- Sr3ZrTiRuO9 [P3m1]: GGA-PBEsol (remark: doubtful: the average over energy may be far from the value at the Fermi level itself, and can even change the other way) D(E) averaged from about 0.4 eV below to about 0.4 eV above E_F 0.209 states/eV per atom, spin polarization near the Fermi level -54.70 %
- AsNiSe₃ [C2/m], at 4.5 GPa: rVV10 volume 20 Å³ per atom
- YSi₂TaO₈ [I4̄m2]: GGA-PBE calculated energy band gap 3.6 eV
- MoFeSn [P63/mmc], -3% biaxial strain in the (0001) plane: PET-OMat-S (machine-learned potential) volume 15 Å³ per atom
- Heusler MnAu₂Al: r²SCAN D(E) averaged from about 0.2 eV below to about 0.2 eV above E_F 0.347 states/eV per atom, average v_F 9.254 10⁵ m/s, spin polarization near the Fermi level -32.02 %, maximum local spin moment 4.025 μ_B
- Li₂S (lithium sulphide) [P4₂/mnm]: PBE0@PBE calculated smallest direct gap 4.455 eV
- Mn₃PO₇ [R3m]: GGA-PBEsol ρ 4.057 g/cm3, nearest-neighbor distance averaged over all atoms 1.708 Å, cell parameter a 7.990 Å, c lattice constant 6.836 Å, mean bond length between the Mn site and its 4 nearest neighbours 1.902 Å
- Ge5SiN8 [F-43m]: PET-OMat-S (machine-learned potential) arithmetic mean of the Voigt and Reuss shear moduli 171.8 GPa, Hill-averaged Young's modulus 409.1 GPa, c11 378.4 GPa, c12 141.7 GPa, c44 220.6 GPa
- Ta₃VO₁₀ [Amm2], +1.6% (001) biaxial strain: r²SCAN E_strained − E_unstrained 4.703 meV atom⁻¹, mean in-plane normal stress in the tension-positive convention 2.872 GPa
- y-YDS: r2SCAN+rVV10 arithmetic mean of the Voigt and Reuss shear moduli 63.44 GPa, Hill-averaged Young's modulus 161.4 GPa, Poisson's ratio (Hill) 0.272, longitudinal wave speed c_L in a polycrystal 7.022 km s⁻¹, transverse sound velocity v_t of the polycrystalline aggregate 3.931 km s⁻¹; vs observed: Y2Si2O7 (C2/m): shear modulus = 65 GPa, Poisson's ratio = 0.32; Y2Si2O7 (beta (type C), C2/m): Young's modulus = 188 GPa (ceramic, 300 K, nanoindentation)
- InGaSe₂ [I222], uniaxially strained by -0.5% along [010]: GGA-PBEsol calculated energy band gap 0.0 eV
- ZrSiO₄ (zirconium orthosilicate) [R3̄m], at 2 GPa: rigid-ion Morse (force field) volume 23 Å³ per atom; vs observed: ZrSiO4 (I41/amd) at ambient pressure: volume = 10.90 Å³/atom (diffraction)
- Mg₂STe [P3m1], +2% (0001) biaxial strain: GGA-PBE calculated smallest direct gap 1.782 eV
- thortveitite-type Mg2As2O7 [C2/m], +1% biaxial strain in the (001) plane: GGA-PBE volume 12 Å³ per atom; vs observed: unstrained Mg2As2O7 (C2/m): volume = 11.77 Å³/atom (diffraction)
- SiGe [P3m1], +1.6% (0001) biaxial strain: optB88-vdW (remark: without LO-TO splitting) maximum zone-center phonon frequency (no LO-TO splitting) 460 1/cm; vs observed: Si0.5Ge0.5 (diamond-type random alloy, Fd-3m): highest zone-centre phonon = 490 cm⁻¹ (film, 300 K, Raman scattering)
- Na2ThF6 [P-62m]: HSE calculated energy band gap 9.1 eV